Simulation summary

CsRbLi2S2 (P4mm) by r²SCAN → D_calc 3.292 g/cc, mean NN distance 2.823 Å, unit-cell parameter a 4.428 Å, lattice constant c 7.625 Å, average Li-site bond length (4 nearest neighbors) 2.549 Å
trigonal Ga1 In2 Te3 (P-3m1), -1% biaxial strain in the (0001) plane by PET-MAD-S 1.6 (machine-learned potential) → average volume per atom 28.3 Å^3/atom
hexagonal Ir1 La1 (P6_3/mmc) by HSE06 → average DOS within approximately ±0.2 eV of the Fermi level 0.307 states/eV per atom, ⟨vF⟩ 5.268 10⁵ m/s
tetragonal Ge3 Sn1 V4 Zr4 (I4mm) by r²SCAN → ΔHf -0.63 eV atom⁻¹
tetragonal Mg1 Rh2 W1 (P4/mmm) by PET-OMAD-S (machine-learned potential) (remark: without LO-TO splitting) → maximum zone-center phonon frequency (no LO-TO splitting) 293 cm^-1
rock-salt indium arsenide, -1.5% uniaxial strain along [110] by OFR2 → calculated band gap 0.00 eV; vs measured: unstrained InAs (phase not stated): band gap = 0.36 eV (typical value)
tetragonal As3 Cd4 Cs1 (P4/mmm) by r²SCAN → softest optical mode frequency at q = 0 (negative if unstable) 39.51 cm^-1, direction-averaged lattice contribution to the thermal conductivity at 300 K 0.952 W/(m·K), phonon thermal conductivity perpendicular to the c-axis at 300 K 1.212 W/(m·K), κL,c(300 K) 0.432 W/(m·K), mean κ_lat of the monoisotopic crystal at T = 300 K 0.954 W/(m·K)
PdO2F (C2221) by HSE06 → average volume per atom 12.0 Å^3/atom
hexagonal Li1 Rb1 Se1 (P-6m2) by PBEsol → polycrystalline shear modulus in the Voigt-Reuss-Hill approximation 15.15 GPa, E_VRH 37.40 GPa, second-order elastic constant C11 52.09 GPa, second-order elastic constant C12 17.23 GPa, second-order elastic constant C13 8.82 GPa
tetragonal Pb1 Se5 Sn4 (I4/m), at 2 GPa by r²SCAN (remark: without LO-TO splitting) → maximum zone-center phonon frequency (no LO-TO splitting) 136 cm^-1
trigonal C1 Hf2 N4 W3 (P3m1) by LDA (VWN) → average DOS within approximately ±0.2 eV of the Fermi level 0.355 states/eV per atom
hexagonal Au1 C2 Li1 (P-6m2) by PET-MAD-S 1.6 (machine-learned potential) (remark: without LO-TO splitting) → maximum zone-center phonon frequency (no LO-TO splitting) 1992 cm^-1; vs measured: highest zone-centre phonon = 1998 cm⁻¹ (Raman)
cubic ruthenium ditelluride, at 1 GPa by PBEsol → average volume per atom 21.7 Å^3/atom; vs measured: RuTe2 (Pa-3) at ambient pressure: volume = 21.75 Å³/atom (diffraction)
AgLa3Y2 (P4/mmm) by SevenNet-0 (machine-learned potential) → softest optical mode frequency at q = 0 (negative if unstable) 21.81 cm^-1
Ag4TiSe4 (I-42m) by PBEsol → polycrystalline shear modulus in the Voigt-Reuss-Hill approximation 14.12 GPa, E_VRH 38.91 GPa, second-order elastic constant C11 79.88 GPa, second-order elastic constant C12 44.91 GPa, second-order elastic constant C13 43.78 GPa
hexagonal Pd2Ge (P-62m) by AM05 → average DOS within approximately ±0.2 eV of the Fermi level 0.249 states/eV per atom